First-principles data

Cu2ZnGeS2Te2 (Fmm2), neutral Zn-on-Ge antisite, 32-atom cell, from the pure elements by GGA-PBEsol → formation energy -0.68 eV
CuInSn(101) (P4_2/mmc), 14.6 Å film by r²SCAN → mean distance to the nearest neighbour 2.722 Å, distance between the film's outermost nuclei 12.96 Å, shortest distance between two atoms 2.677 Å
KFeCl4 (P21/c), (001) surface, 4.9 Å film by GGA-PBEsol → net magnetic moment 0.83 μB per atom
Zr2Cu2Si2AsP (P4mm), neutral As vacancy, 32-atom cell, from the pure elements by r²SCAN → formation energy 2.45 eV
Ge5Si2C9 (P1), antimony replacing germanium (SbGe) (site 2 of 5), 1 in 15 by HSE → density of states within about 0.4 eV of the Fermi level 0.130 states/eV per atom
BaCaO2(010) (Pnma), 7.3 Å film by r²SCAN → electron affinity 0.96 eV
Pt3Ga (I4/mcm), (101) surface, 4.5 Å film by HSE (remark: doubtful) → density of states within about 0.2 eV of the Fermi level 0.637 states/eV per atom
Zn4STe3 (R3m), neutral sulfur-site vacancy (VS), 32-atom cell, from the pure elements by rev-vdW-DF2 (remark: doubtful: it includes the strain energy of another functional's geometry) → formation energy 3.15 eV
H3CdSI3 (P1), two-dimensional crystal, 2 layers by rVV10 → hole mass (harmonic mean over directions) 1.264 m_e
CuAlSe2 (R3m) by GGA-PBEsol → volume 21.5 Å³ per atom [expt.: CuAlSe2 (I-42d): volume = 21.54 Å³/atom (diffraction)]
Zr3NbC2N2 (R-3m), Mo substituting for Nb, 1 in 4 by PBEsol+DMFT → largest lasting moment of a d shell in the paramagnet 0.125 μB, largest instantaneous moment of a d shell 1.750 μB
LaAg5 (F-43m) by LDA → density of states within about 0.4 eV of the Fermi level 0.505 states/eV per atom